Computed values

CdAg2P2S6 (C2/c); r2SCAN+rVV10; bulk elastic modulus 40 GPa
C4H6MnO5 (Pna21); r2SCAN+U+rVV10; elastic shear modulus 10.1 GPa; Young's modulus of elasticity 27.4 GPa; Poisson's ratio 0.35; density ρ 2.00 g/cc; bulk modulus 30.8 GPa; A_U 6.2
Sn2MgAs2 (R-3m); hybrid DFT (HSE06); computed E_g^SOC 0.00 eV
Pd12Sr2Ge7 (P-6); DFT (r2SCAN); nearest-neighbour Pd–Ge distance 2.42 Å; nearest-neighbour Sr–Ge distance 3.18 Å
geikielite (magnesium titanate); DFT (r2SCAN); K/μ 1.88; longitudinal sound velocity 8.85 km s⁻¹; transverse sound velocity 4.94 km s⁻¹; Debye-averaged speed of sound 5.50 km s⁻¹; Debye characteristic temperature 754 K; lower limit of lattice thermal conductivity 2.2 W m-1 K-1 [measured: longitudinal speed of sound 8.38 km/s (ilmenite structure, polycrystal), transverse speed of sound 4.49 km/s (ilmenite structure, polycrystal), Debye temperature 687 K (from elastic constants, from the density and sound velocities measured by Liebermann)]
CaLaZn4 (Immm); DFT (r2SCAN); number of electrons in occupied 5d states per La atom 3.1; occupied La 5d band center relative to the Fermi level -1.82 eV; number of electrons in occupied 4f states per La atom 0.2; occupied La 4f band center relative to the Fermi level -1.09 eV; number of electrons in occupied 3d states per Zn atom 10; occupied Zn 3d band center relative to the Fermi level -7.27 eV
Hf2TaBi (P4/mmm); DFT (r2SCAN); DOS at the Fermi level 0.61 per eV per atom
Ni3Fe (I4/mmm); DFT (r2SCAN); magnetic polarization J 1.37 T; spin polarization at E_F -72 % [measured: Ni3Fe (fcc): saturation magnetisation 1.265 T (300 K)]